Q: What does HSE06+D3 give for C13H12N2O2 (space group P-1)?
A: The calculated band gap Eg is 3.6 eV.

Experimentally, unstrained BeSiN2 (Pna21) has a volume of 8.36 Å³/atom (diffraction).
Q: What does PET-OMAD-S (machine-learned potential) give for orthorhombic BeSiN2 (space group Pna2_1) (under biaxial strain of -0.75% in the (001) plane)?
A: The cell volume per atom is 8 Å³/atom.

Task: estimate the PBEsol result for Sr2CaB6O12 (space group R-3).
Answer: calculated band gap Eg 5.1 eV

Task: estimate the rMS-RPBEl result for TlCdCrBr6 (space group P312) (using the TlCdCrCl6 cell parameters).
Answer: net spin moment 0.3 μB/atom

Task: estimate the PBEsol result for Al4Bi3Sb (space group I4mm).
Answer: calculated density 6.467 g/cm³, ⟨dNN⟩ 2.807 Å, lattice parameter a 6.081 Å, lattice parameter c 11.90 Å and avg. NN distance at the Al site (12 neighbors) 3.393 Å

Q: What does r2SCAN give for LaYAg3Zn (space group Cm) (under biaxial strain of -1% in the (100) plane)?
A: The mean density of states in a window of roughly ±0.2 eV centred on EF is 0.632 states/eV per atom, the energy relative to the unstrained structure is 1.020 meV atom⁻¹ and the average in-plane stress (tensile positive) is -0.757 GPa.

Q: What does LDA give for CrNi3 (space group Pmmm) (+1.5% biaxial strain in the (001) plane)?
A: The mean density of states in a window of roughly ±0.2 eV centred on EF is 1.242 states/eV per atom, the ⟨vF⟩ is 2.573 10⁵ m/s, the largest atomic spin magnetic moment is 0.001 μB, the energy relative to the unstrained structure is 7.775 meV atom⁻¹ and the average in-plane stress (tensile positive) is 7.939 GPa.

Q: What does r2SCAN give for Nb7W6O30 (space group P3)?
A: The softest optical mode frequency at q = 0 (negative if unstable) is -67.70 cm⁻¹.

Q: What does AM05 give for SnSi5 (space group P-3m1)?
A: The cell volume per atom is 22 Å³/atom.

Task: estimate the LDA (VWN) result for TaNbCo3Ni3 (space group Amm2).
Answer: calculated band gap Eg 0.0 eV

As measured, PbTe (Fm-3m) at ambient pressure has a volume of 33.36 Å³/atom (120 K, diffraction).
Q: What does PBEsol give for B2 PbTe (under 4.5 GPa)?
A: The cell volume per atom is 28 Å³/atom.

Q: What does PBEsol give for CrFe4Ni3 (space group C2) (remark: doubtful)?
A: The net spin moment is 0.9 μB/atom.

In experiments on unstrained Pt3Sn (ordered Cu3Au type, Pm-3m), a = 3.993 Å.
Task: estimate the r2SCAN result for Cu3Au-type Pt3Sn (uniaxially strained by -1% along [111]).
Answer: lattice parameter a 4.022 Å, calculated density 17.97 g/cm³, ⟨dNN⟩ 2.831 Å, shortest Pt nearest-neighbour distance 2.831 Å, longest center-to-vertex distance in the Pt coordination polyhedron 2.857 Å and average transverse strain 0.364 %

Task: estimate the BEEF-vdW result for Fe6InSi (space group R-3m).
Answer: net spin moment 1.4 μB/atom

Q: What does PBEsol give for Mg2Zn5S7 (space group R3m)?
A: The bulk elastic modulus is 71 GPa.

Q: What does r2SCAN give for ordered In0.5Ga0.5As (space group P3m1) (remark: without LO-TO splitting)?
A: The highest-frequency Γ mode without LO–TO splitting is 246 cm⁻¹.

Experimentally, CaB6 (Pm-3m) has a Debye temperature of 1085 K.
Task: estimate the PBEsol result for CaB6 (space group Pm-3m).
Answer: polycrystalline longitudinal sound velocity 10.36 km s⁻¹, polycrystalline shear wave velocity 5.832 km s⁻¹ and Debye characteristic temperature from elastic data 894.8 K

Task: estimate the SevenNet-l3i5 (machine-learned potential) result for CoPtSi (space group P6_3/mmc) (remark: without LO-TO splitting).
Answer: highest-frequency Γ mode without LO–TO splitting 369 cm⁻¹

Task: estimate the PBEsol result for Mg2MoInO6 (space group R3) (-1% biaxial strain in the (0001) plane).
Answer: net spin moment 0.1 μB/atom

Q: What does HSE06 give for CdHg2Zn2S5 (space group R3m) (under 4 GPa)?
A: The CBM effective mass is 0.15 m0.

Task: estimate the PBEsol result for Ca2N2Br (space group C2/c) (under biaxial strain of -1% in the (010) plane) (remark: doubtful: the average over energy may be far from the value at the Fermi level itself, and can even change the other way).
Answer: mean density of states in a window of roughly ±0.2 eV centred on EF 0.397 states/eV per atom

Measurements on NbO (Pm-3m) find a band gap of 0 eV (NaCl type, a metal, no gap).
Q: What does AM05 give for NbO (space group Pm-3m)?
A: The calculated band gap Eg is 0.0 eV.

Task: estimate the vdW-DF3-opt2 result for MgCd2HgS4 (space group I-42m) (uniaxially strained by +1.6% along [100], zero transverse strain).
Answer: CBM effective mass 0.13 m0

Q: What does HSE12s give for Nb8Mo (space group I4/mmm)?
A: The calculated band gap Eg is 0.0 eV.

Q: What does SOGGA11 give for CoWSb2 (space group P6_3/mmc) (remark: without LO-TO splitting)?
A: The highest-frequency Γ mode without LO–TO splitting is 221 cm⁻¹.

Q: What does SevenNet-l3i5 (machine-learned potential) give for Ca2CuF8 (space group C2/m) (+3% equibiaxial strain in (010), other strain components zero)?
A: The energy relative to the unstrained structure is 11.69 meV atom⁻¹ and the average in-plane stress (tensile positive) is 4.260 GPa.

Task: estimate the HSE06 result for Sn4B2TeSe (space group P-6m2).
Answer: mean density of states in a window of roughly ±0.2 eV centred on EF 0.298 states/eV per atom

Q: What does HISS give for LaSm3N4 (space group Pm-3m)?
A: The net spin moment is 1.9 μB/atom.

Q: What does r2SCAN+D3(BJ) give for C8H6N2O2Te4 (space group P-1) (under biaxial strain of -2% in the (010) plane)?
A: The calculated band gap Eg is 0.0 eV.

Q: What does HSE06+D3 give for Rn (space group Im-3m) (under 3 GPa)?
A: The calculated band gap Eg is 5.7 eV.

Task: estimate the r2SCAN+D3(BJ) result for C3H6N8 (space group P-1) (under 0.5 GPa).
Answer: lattice parameter a 6.098 Å, unit-cell parameter b 6.926 Å, lattice parameter c 7.851 Å, calculated density 1.846 g/cm³, ⟨dNN⟩ 1.165 Å and shortest C nearest-neighbour distance 1.306 Å

Task: estimate the r2SCAN result for NaSnBi (space group P6_3mc).
Answer: calculated band gap Eg 0.0 eV